Computed values

Zr2NiAl3 (R-3m) by r2SCAN meta-GGA => magnetic moment per atom 0.00 μB/atom
YMoN2 (Pnma), (111) surface by r2SCAN meta-GGA => E_vac − EF 3.44 eV
AgInTeSe (Cc) by r2SCAN+rVV10 => cell volume per atom 30.5 Å^3/atom
Fe23O25 (P-1) by r2SCAN+U => modulus of rigidity (G) 68 GPa, Young's modulus E 179 GPa; vs experiment: Fe0.92O (alloy, rock salt, Fm-3m): shear modulus = 46.1 GPa (298 K, Hill average of single-crystal constants, resonance)
NbMnB3 (Cmcm) by DFT (PBEsol) => theoretical E_gap 0.00 eV
Zn8Ti7TaF48 (R-3) by r2SCAN0 => D_calc 3.86 g/cm3, formation energy with respect to competing phases 22 meV per atom
Ag8Hg16AuIn7Se32 (001) (P1) by r2SCAN+rVV10 => surface energy γ 0.44 J m-2
LiGaGe-type LiBeSb (P63mc) by the study of doping limits (r2SCAN, against HSE06's band edges) => n-type doping limit below the conduction band minimum 1.29 eV, E_pin(p-type) − E_VBM -1.13 eV
Sc5S2 (C2/c), (100) surface by r2SCAN meta-GGA (remark: on (100), with the saddle 0.15 eV below the gas) => r2SCAN H2(g) dissociative chemisorption barrier 0 eV
Y4Ti3SnO14 (R-3m) by r2SCAN+U => D_calc 5.30 g/cm3, formation energy with respect to competing phases 4 meV per atom
In10SnS14 (Pm) by r2SCAN meta-GGA => D_calc 4.78 g/cm3, formation energy with respect to competing phases 25 meV per atom, cohesion energy 3.45 eV atom⁻¹; vs experiment: In5Sn0.5S7 (alloy, monoclinic): density = 4.89 g/cm³
BaIn2Se4 (Fddd) by HSE06 hybrid DFT => theoretical E_gap 2.69 eV; vs experiment: band gap = 2.62 eV (single crystal, 11 K, optical energy gap)
Sc3GaO (Pm-3m), neutral Ga vacancy (VGa) by r2SCAN with the RPA's correction => RPA-corrected gallium vacancy formation energy 3.42 eV
Cd4Se3S (P-43m) by r2SCAN+rVV10 => E_form -0.74 eV atom⁻¹
Ti2AlB2 (Cmmm) by r2SCAN meta-GGA => magnetic moment per atom 0.00 μB/atom
Cu15Al4Sn (P4/m) by r2SCAN meta-GGA => D_calc 7.86 g/cm3, formation energy with respect to competing phases 30 meV per atom, cohesion energy 3.93 eV atom⁻¹, DOS at EF 0.27 per eV per atom